First-principles data

Compound, Symmetry, System, Functional, Remark, Result, experimental value
Pb3SnCGe3, No. 8, -, SCAN, doubtful, "near-Fermi-level density of states (DOS, window half-width ≈ 0.2 eV) 0.131 states/eV per atom", -
21R-carborundum, No. 160, under biaxial strain of +1.6% in the (10-10) plane, WC, -, hole conductivity effective mass (directional harmonic mean) 0.646 m_0, unstrained SiC (phase not stated): hole mass = 1 m_e
PbSi4C7, No. 174, -, PBE+D3, doubtful: the gap is so narrow that the bands may be inverted, electron band mass 0.05 m_0, -
ordered InP0.5As0.5, No. 160, -, GFN1-xTB (tight binding), -, cell volume per atom 27 Å³/atom, -
lanthanum aluminum oxide (LaAlO3), No. 140, -, SevenNet-0 (machine-learned potential), -, softest optical mode frequency at q = 0 (negative if unstable) -54.74 cm⁻¹, -
α-trilithium nitride, -, uniaxially strained by -0.5% along [0001], BLYP, -, strain energy per atom 0.137 meV atom⁻¹; applied uniaxial stress (σ > 0 for tension) -0.706 GPa, -
cubic cesium lead trifluoride, No. 221, uniaxially strained by -0.5% along [111], PBE+D3(BJ), -, cell volume per atom 23 Å³/atom, unstrained CsPbF3 (Pm-3m): volume = 22.12 Å³/atom (diffraction)
RuNbSb half-Heusler, -, -, LDA+SOC, -, bulk modulus K 194 GPa, -
anatase titania, No. 141, under biaxial strain of -3% in the (001) plane, DFT-PBEsol, -, strain perpendicular to the (001) plane 5.104 %, -
WO2, P63/mmc, -, DFT (LDA), -, hole conductivity effective mass (directional harmonic mean) 0.425 m_0, -
In3NPSb, No. 156, -, DFT-PBEsol, -, computed E_g 0.0 eV, -
TiHfPb2O6, No. 160, -, LAK, -, hole conductivity effective mass (directional harmonic mean) 0.707 m_0; energy per atom referenced to the P4/mmm structure -27.24 meV atom⁻¹, -